thenardite (Na2SO4) (Fddd) by B3LYP → ε_s 6 [observed: static permittivity = 7.9 (298 K)]
BiMg2VO6 (Pnma) by DFT-PBEsol → ε_s 13
CoTiO3 (cobalt titanium oxide) (R-3) by PBE+U → ε_s 24 [observed: static permittivity = 19.5 (ceramic, microwave frequency)]
wolframite-type MgMoO4 by r²SCANh → ε_s 14 [observed: MgMoO4 (C2/m): static permittivity = 7 (polycrystal, microwave measurement)]
BaSm2CuO5 (barium samarium copper oxide) (Pnma) by DFT-PBE → ε_s 25 [observed: static permittivity = 19.6 (ceramic, at 11.36 GHz)]
rocksalt EuS (Fm-3m) by B3LYP → ε_s 14 [observed: static permittivity = 11.1]
antiferroelectric orthorhombic PbHfO3 by BLYP → ε_s 123 [observed: static permittivity = 120 (powder, dielectric measurement at room temperature)]
BaMgF4 (Cmc21) by PBE0 → ε_s 12 [observed: BaMgF4 (Cmc21): static permittivity = 10 (film)]